At the DFT-r2SCAN level, Zn4SSe2Te (space group P3m1) shows an energy of formation of -0.77 eV/atom.
According to PBE0, GeHfO4 (space group P312) has a computed band gap of 6.86 eV.
At the MACE-MPA-0+D3(BJ) (machine-learned potential) level, cubic CsO4Cl (space group F-43m) (uniaxial [110] strain of -0.5%) shows a volume of 21.0 Å³/atom. In experiments on unstrained CsO4Cl (F-43m), the volume is 21.01 Å³/atom (diffraction).
At the DFT-PBEsol level, Mg2LaTaO6 (space group C2/m) shows a volume of 13.4 Å³/atom.
According to DFT-PBE, ordered Ge0.75Si0.25 (space group R-3m) ((0001) in-plane biaxial strain of +1%) (remark: without LO-TO splitting) has a top optical phonon of 448 cm-1.
According to PBE+D3+SOC, gray Se (uniaxial [11-20] strain of +2%) (remark: doubtful: it relaxed to a cell whose proportions differ from the given one's by over 8%) has a volume of 25.2 Å³/atom. Measurements on unstrained Se (P3121) find a volume of 26.10 Å³/atom (diffraction).
According to DFT-PBE, LuFe2O4 (space group C2/m) ((001) in-plane biaxial strain of -2%) has a volume of 12.1 Å³/atom. Experiment gives unstrained LuFe2O4 (R-3m) a volume of 12.34 Å³/atom (diffraction).
According to PBE+D3(BJ), ordered In0.8Ga0.2Bi (space group R3m) ((0001) in-plane biaxial strain of +0.75%) has an energy relative to the unstrained cell of 0.897 meV/atom and a mean in-plane stress, positive in tension of 0.474 GPa.
At the Tersoff (force field) level, ordered Ge0.8Si0.2 (space group Imma) shows a volume of 22.1 Å³/atom.
At the DFT-PBE level, ordered Ga0.5Al1.5O3 (space group Cm) shows a hole mass (harmonic mean over directions) of 4.327 m_e.
At the DFT-r2SCAN level, Sr2LaMn3O9 (space group C2/m) shows a net moment of 0.67 μB/atom.
At the DFT-PBE level, Ca4PBiO (space group I4mm) (-0.5% biaxial strain in the (100) plane) (remark: without LO-TO splitting) shows a top optical phonon of 366 cm-1.
According to EAM (force field), B2 W0.5Mo0.5 (space group Pm-3m) (uniaxial [111] strain of -1.5%) (remark: without LO-TO splitting) has a top optical phonon of 212 cm-1.
At the DFT-r2SCAN level, PdPt2 (space group P-3m1) (remark: doubtful: it includes the strain energy of another functional's geometry) shows an energy of formation of -0.02 eV/atom.
At the DFT-PBE level, In4Ga4Se6TeS (space group Amm2) (uniaxial [010] strain of +2%) shows a lattice constant a of 6.416 Å, a lattice constant b of 11.84 Å, a lattice constant c of 11.54 Å, a density of 5.197 g/cm³, a mean distance to the nearest neighbour of 2.630 Å and a shortest distance from S to its first shell of neighbours of 2.330 Å.
At the rev-vdW-DF2 level, Nb2WMoS8 (space group P-6m2) (uniaxial [11-20] strain of +1%) shows a lattice constant a of 3.245 Å, a lattice constant c of 24.40 Å, a density of 5.354 g/cm³, a mean distance to the nearest neighbour of 2.441 Å, a shortest distance from Mo to its first shell of neighbours of 2.422 Å and a longest distance from Mo to its first shell of neighbours of 2.432 Å.